V2H in C222, -2.4% biaxial strain in the (100) plane | GGA-PBE | density of states within about 0.2 eV of the Fermi level: 0.659 states/eV per atom | mean Fermi velocity: 3.255 10⁵ m/s | energy relative to the unstrained cell: 12.54 meV/atom | mean in-plane stress, positive in tension: -8.893 GPa
Ti in P6/mmm | GGA-PBEsol | density of states within about 0.2 eV of the Fermi level: 0.963 states/eV per atom | mean Fermi velocity: 2.350 10⁵ m/s | shear modulus (Hill average): 64.24 GPa | Young's modulus (Hill average): 163.7 GPa | energy relative to the hcp structure: -13.94 meV/atom | Poisson's ratio (Hill average): 0.274; vs experiment: shear modulus 60 GPa (polycrystal, resonant ultrasound), Young's modulus 152 GPa (polycrystal, resonant ultrasound); Ti (P63/mmc): Poisson's ratio 0.345 (polycrystal)
HfZrAs₃Se in P4mm, tetragonal, +2% biaxial strain in the (110) plane | GGA-PBE | density of states within about 0.2 eV of the Fermi level: 0.197 states/eV per atom | energy relative to the unstrained cell: 11.54 meV/atom | mean in-plane stress, positive in tension: 4.428 GPa
HfZrCN in R3m, rhombohedral, -1.2% biaxial strain in the (10-10) plane | GGA-PBEsol | density of states within about 0.2 eV of the Fermi level: 0.237 states/eV per atom | mean Fermi velocity: 8.609 10⁵ m/s | energy relative to the unstrained cell: 6.323 meV/atom | mean in-plane stress, positive in tension: -7.028 GPa